{"compound": "AgIr8La3", "space_group": "R3m", "system": "+0.75% (0001) biaxial strain", "method": "DFT (PBEsol)", "mean atomic volume [Å³/atom]": 18.4}
{"compound": "alpha-quartz silicon(IV) oxide", "system": "-0.8% (0001) biaxial strain", "method": "Vashishta (force field)", "mean atomic volume [Å³/atom]": 12.4, "lab value": "unstrained SiO2 (P3221): volume 12.56 Å³/atom (diffraction)"}
{"compound": "Fe2BaPAs", "space_group": "I4mm", "system": "+3% (110) biaxial strain", "method": "SCAN", "mean atomic volume [Å³/atom]": 19.2}
{"compound": "AlCu7Ag8", "space_group": "P3m1", "method": "EAM (force field)", "mean atomic volume [Å³/atom]": 15.1}